{"compound": "trigonal InGeSe", "space_group": "P-3m1, No. 164", "method": "HSE06+D3", "calculated VBM–CBM gap [eV]": 0.96}
{"compound": "Ca2Ta2O6F", "space_group": "Fd-3m", "method": "r2SCAN+rVV10", "calculated VBM–CBM gap [eV]": 0.00}
{"compound": "tetragonal MgGa2SnN4", "space_group": "I-42m, No. 121", "method": "HSE", "calculated VBM–CBM gap [eV]": 2.40}
{"compound": "Ga3AsP3H3", "space_group": "Cmc21", "method": "HSEsol", "calculated VBM–CBM gap [eV]": 2.27}
{"compound": "Hg6CdAs4Br6", "space_group": "Pa-3", "method": "HSE", "calculated VBM–CBM gap [eV]": 2.46}
{"compound": "tetragonal ZnSiAs2", "space_group": "P-4m2, No. 115", "observed": "ZnSiAs2 (I-42d): band gap 1.7 eV", "method": "DD-RSH-CAM with spin-orbit coupling", "calculated VBM–CBM gap [eV]": 0.73}
{"compound": "CuSbTeSe", "space_group": "Pnma", "method": "HSE", "calculated VBM–CBM gap [eV]": 0.94}
{"compound": "monoclinic YAl3O6", "space_group": "C2/m, No. 12", "method": "HSE", "calculated VBM–CBM gap [eV]": 6.73}